Computed values

DFT (PBEsol) run on (112̄0)-oriented rhombohedral ordered Cd₀.₅Mg₀.₅S₀.₅Se₀.₅ surface (No. 160), 4.2 Å slab finished: E_vac − E_CBM = 3.61 eV
DFT (PBE) run on trigonal HfTe₂ (No. 164) finished: N(E) within ~0.4 eV of EF = 0.273 states/eV per atom
PBE0@PBE run on rhombohedral ordered In₀.₅Al₀.₅Sb (No. 160), neutral antisite Sb on the Al sublattice, periodic cell with 28 atoms finished: calculated maximum bandgap in the neighbourhood of the Fermi energy = 1.440 eV, calculated gap between the highest occupied and lowest unoccupied levels = 1.440 eV
RPBE run on (110)-oriented tetragonal RhCo₄ surface (No. 87), 11.9 Å slab finished: N(E) within ~0.2 eV of EF = 1.201 states/eV per atom, spin polarisation in the vicinity of the Fermi level = -59.98 %, maximum site-projected spin moment = 2.055 Bohr magnetons
DFT (PBE) run on trigonal ordered Hf₀.₅Ti₀.₅SSe (No. 164), Ta-for-Hf substitution, 1 of 4 replaced (remark: doubtful) finished: N(E) within ~0.4 eV of EF = 0.296 states/eV per atom
r2SCAN meta-GGA run on (110)-oriented tetragonal LaNi₂SiGe surface (No. 107), 4.1 Å slab (remark: doubtful: it includes the strain energy of another functional's geometry) finished: surface formation energy = 1.42 J m-2
DFT (PBE) run on (112̄0)-oriented hexagonal ordered Hf₀.₅Zr₀.₅N surface (No. 187), 9.5 Å slab finished: E_vac − EF = 3.81 eV
DFT-LDA run on MnSe, (001) film, with a thickness of about 10 Å finished: E_vac − EF = 4.40 eV
DFT (PBEsol) run on (112̄0)-oriented trigonal Sn₂GeSeTe₂ surface (No. 156), 6.4 Å slab finished: IP = 4.55 eV
PBE+D3(BJ) run on hexagonal ordered MoS₀.₅Se₁.₅ (No. 187), neutral antisite Se on the Mo sublattice (site 2 of 3), pure-element reservoirs, 36-atom supercell finished: E_form = 5.07 eV
DFT (PBEsol) run on MoSiC2 (R3m), Ta substituting for Mo, 25% Ta finished: N(E) within ~0.4 eV of EF = 0.416 states/eV per atom
r2SCAN meta-GGA run on rhombohedral ordered AlP₀.₅As₀.₅ (No. 160) (remark: doubtful: it includes the strain energy of another functional's geometry) finished: formation energy from the elements = -0.68 eV/atom
optB88-vdW run on rock-salt YSb (Fm-3m), (110) surface, 8.7 Å film finished: surface formation energy = 1.21 J m-2
r2SCAN meta-GGA run on Cd3SeTe2 (C2), neutral Te-on-Cd antisite (next to 2 Se and 2 Te), 24-atom cell finished: average outward breathing displacement of the defect's nearest neighbours = 0.264 angstrom, maximum displacement of a host atom from its unrelaxed position = 1.001 angstrom
DFT (PBEsol) run on (010)-oriented monoclinic CuGaSSe surface (No. 9), 3.8 Å slab finished: surface formation energy = 0.38 J m-2
r2SCAN meta-GGA run on ZnTe (F-43m) finished: mean atomic volume = 28.6 Å³ per atom [observed: volume 28.22 Å³/atom (diffraction)]